Simulation summary

compound & space group & case & method & volume per atom [Å³/atom] & lab value \\
\hline
orthorhombic Zn₃Sn₂O₇ & Cmc2₁ & - & r2SCAN & 11.1 & - \\
LiSrSb & Pnma & - & r2SCAN+rVV10 & 27.1 & volume 27.29 Å³/atom (diffraction) \\
tetragonal Nb₅Se₂ & I4/mmm & - & rev-vdW-DF2 & 18.8 & - \\
tetragonal Ca₅Sn₃O & I4/mcm & - & r2SCAN & 28.1 & - \\
orthorhombic V₃Sn & Cmcm & non-spin-polarized & r2SCAN & 15.3 & V3Sn (Pm-3n): volume 15.35 Å³/atom (diffraction) \\
rhombohedral Ca₂MnIr₃ & R-3m & - & r2SCAN & 17.8 & - \\
monoclinic MgZn₂Se₃ & Cc & - & HSE06 & 24.2 & - \\
tetragonal ThTiO₄ & I4₁/a & - & r2SCAN & 13.1 & - \\
rhombohedral ScInTe₃ & R3m & - & r2SCAN+rVV10 & 33.0 & - \\
tetragonal BaZrN₂ & P4/nmm & - & r2SCAN & 18.4 & - \\
orthorhombic La₃SbSe₂ & Immm & - & r2SCAN & 30.8 & - \\
rhombohedral CrSiSe₃ & R-3 & - & r2SCAN+rVV10 & 22.1 & - \\
tetragonal Nb₃Te₂ & I4/mmm & - & r2SCAN & 23.3 & - \\
Ba3CoO5 & P4/ncc & - & r2SCAN & 17.2 & - \\
orthorhombic KAgCd & Imm2 & - & r2SCAN & 28.5 & - \\
orthorhombic Y₃Ni₂Cu₉ & Immm & - & r2SCAN & 15.2 & - \\
tetragonal Hg₄TeS₃ & I-42m & - & r2SCAN+rVV10 & 27.7 & - \\
cubic Laves phase SrRh₂ & - & - & r2SCAN & 19.0 & - \\
orthorhombic CsCuHfSe₃ & Cmcm & - & r2SCAN & 26.7 & - \\
trigonal Mg₂Al₂Se₅ & P-3m1 & - & r2SCAN+rVV10 & 23.1 & - \\
tetragonal LiPtPb₄ & I4/mcm & - & r2SCAN & 24.9 & - \\
trigonal Ba₂Tl₃Sn & P3m1 & - & r2SCAN & 36.3 & - \\
monoclinic BiBr₂Cl & C2/m & - & HSE06+D3 & 33.1 & - \\
Magnéli phase V₈O₁₅ & - & - & r2SCAN+U & 10.1 & volume 9.90 Å³/atom (diffraction) \\